Simulation summary

formula	symmetry	case	theory	remark	result	experimental value
YGaF6	Fm-3m, no. 225	-	HSE	-	formation energy per atom -3.58 eV per atom	-
Cd3ZnSe2Te2	Amm2	-	Stillinger-Weber (force field)	-	bulk modulus B_0 52 GPa	-
LiAgPbF6	P312	-	r²SCAN	doubtful	m_h* (harmonic average over directions) 5.053 m_0	-
TiNiCuAl	P6_3mc, no. 186	-	EAM (force field)	-	lowest optical phonon frequency at Γ (imaginary shown as negative) 74.27 cm-1	-
Th4N4Cl3F	Cm	-	r2SCAN+SOC	doubtful: it includes the strain energy of another functional's geometry	energy of mixing ΔE_mix (reference states: ThNF and ThNCl, both in space group R-3m) 22.18 meV atom⁻¹	-
BaSiN2	I-42d	+2.4% biaxial strain in the (110) plane	RS-DDH	-	calculated VBM–CBM gap 3.48 eV	unstrained BaSiN2 (Cmce): band gap = 4.1 eV (powder, diffuse reflectance)
AgAlO2	Pna21	+4.5% uniaxial strain along [001]	GGA-PBEsol	-	volume per atom 12.7 Å³ per atom	unstrained AgAlO2 (Pna21): volume = 12.73 Å³/atom (diffraction)
PtNiCuAl3	P4mm	-	GGA-PBEsol	-	formation energy per atom -0.61 eV per atom	-
Rb2LiIrI6	P-3m1, no. 164	-	DFT-LDA	-	average electron effective mass 0.76 m_0	-
ZnHfPtPd	F-43m	-	optB88-vdW	doubtful: it includes the strain energy of another functional's geometry	formation energy per atom -0.86 eV per atom	-
AgCuAl2Se4	I-4	-	GGA-PBEsol	-	volume per atom 22.6 Å³ per atom	-
InGeTe2	R-3m	-	rev-vdW-DF2	-	volume per atom 29.5 Å³ per atom	-
MnFe2Ni	I4/mmm	+2% biaxial strain in the (001) plane, other dimensions held	HSE12s	doubtful: the run may have ended in a false, metastable or unconverged electronic or spin state	N(E) within ~0.2 eV of E_F 0.540 states/eV per atom; spin polarization P close to the Fermi level -57.23 %; strain energy 7.820 meV atom⁻¹	-
FrYTe2	P6_3/mmc, no. 194	-	r2SCAN+SOC	-	formation energy per atom -1.63 eV per atom	-
Pd2AgGa	P4/mmm	-	GGA-PBEsol	-	volume per atom 14.8 Å³ per atom	-
Zr2TiN	P6_3/mmc, no. 194	-	GGA-PBEsol	-	bulk modulus B_0 141 GPa	-
W3MoS3Se5	P3m1, no. 156	-1% biaxial strain in the (0001) plane	HISS	-	calculated lowest direct bandgap 1.457 eV	-
SbNbO4	Cmc2_1, no. 36	-	SevenNet-0 (machine-learned potential)	-	volume per atom 14.7 Å³ per atom	SbNbO4 (Pna21): volume = 13.47 Å³/atom (diffraction)
Hf2VS2Se3Te	Cm, no. 8	-	HISS	-	net magnetization 0.16 μB per atom	-
AgBa2ReO6	Fm-3m, no. 225	-	vdW-DF-cx	-	volume per atom 15.0 Å³ per atom	-
Ga8TeSe7	P3m1, no. 156	+1.5% uniaxial strain along [11-20], other dimensions held	rVV10	-	lowest optical phonon frequency at Γ (imaginary shown as negative) 11.10 cm-1	-
Ti2HfN3	Immm, no. 71	-	PET-OMat-S (machine-learned potential)	-	lowest optical phonon frequency at Γ (imaginary shown as negative) 145.7 cm-1	-
Y2TiInN	P4/mmm, no. 123	-	r2SCAN+SOC	-	calculated VBM–CBM gap 0.00 eV	-
Sn2S3	R-3m, no. 166	-	rVV10	-	N(E) within ~0.2 eV of E_F 0.367 states/eV per atom	-
MgLaCuGa	F-43m, no. 216	-	rVV10	-	N(E) within ~0.2 eV of E_F 0.488 states/eV per atom; average Fermi velocity 5.845 10⁵ m/s	-
La3Fe2RuCo6	C2/m, no. 12	-	GGA-PBEsol	doubtful: it relaxed to a cell whose proportions differ from the given one's by over 8%	net magnetization 0.69 μB per atom	-
Hg2SnSiAs4	I-4, no. 82	+1% biaxial strain in the (001) plane	GGA-PBEsol	-	lowest optical phonon frequency at Γ (imaginary shown as negative) 23.27 cm-1	-
LaAuSi	Pmmm, no. 47	-	r²SCAN	-	λ_ep 0.396; electronic mean free path at T = 300 K 7.808 nm	-
Al4PBiSb2	P-4m2, no. 115	-	HSE	-	bulk modulus B_0 60 GPa	-
In5N2P2Sb	R3m, no. 160	-	PET-OMat-S (machine-learned potential)	-	lowest optical phonon frequency at Γ (imaginary shown as negative) 26.70 cm-1	-
Ge3Si5	R3m, no. 160	-0.8% uniaxial strain along [0001]	optPBE-vdW	-	strain energy 0.734 meV atom⁻¹; uniaxial stress (tension positive) -1.285 GPa	-
CsCl-type RhMg	-	-	optB88-vdW	-	volume per atom 15.3 Å³ per atom	volume = 14.88 Å³/atom (diffraction)